Simulation summary

PET-OMat-S (machine-learned potential) predicts that HfSn3O8 (P-4m2) (at 8 GPa) has a volume of 11 Å³/atom.
DFT-PBEsol gives AlTiLu2O6 (Fm-3m, no. 225) (remark: doubtful) a density of states within about 0.2 eV of the Fermi level of 0.406 states/eV per atom.
TPSS gives a two-dimensional crystal of PtZrS2Se2 (ε_yy = +3%, other strain components zero, y in-plane and ⊥ shortest lattice vector) a calculated band gap of 0.7 eV.
PET-OMat-S+D3(BJ) (machine-learned potential) gives α-quartz SiO2 (P3121) (+1% biaxial strain in the (0001) plane) a volume of 13 Å³/atom. Experimentally, unstrained SiO2 (P3221) has a volume of 12.55 Å³/atom (diffraction).
PBE0@PBE predicts that InYN2 (P-4m2, no. 115) has a calculated smallest direct gap of 3.086 eV.
DFT (r2SCAN) gives ZrTaC2 (R-3m) a volume of 12 Å³/atom.
PET-MAD-S 1.6 (machine-learned potential) gives GaInO3 (Cm, no. 8) ((010)-plane biaxial strain: -1.6%) an energy relative to the unstrained cell of 5.280 meV/atom and a mean in-plane stress, positive in tension of -4.379 GPa.
DFT (LDA) gives GeSiS2Se2 (C2) (C2 order with 67% unlike pairs) a volume of 23 Å³/atom.
PBE+U gives NiSrLiF6 (P-31c, no. 163) a formation energy of -3.0 eV/atom.
Tersoff (force field) gives carbon (Fd-3m, no. 227) ((001)-plane biaxial strain: +0.5%) an energy relative to the unstrained cell of 1.037 meV/atom and a mean in-plane stress, positive in tension of 5.808 GPa.
PET-MAD-S 1.6 (machine-learned potential) gives TiCrP (P-62m) (at 10 GPa) a volume of 12 Å³/atom. When TiCrP (P-62m) at ambient pressure is measured, the volume is 12.96 Å³/atom (diffraction).
DFT-PBE predicts that CaPbRu2O6 (P4/mmm) has a formation energy of -1.3 eV/atom.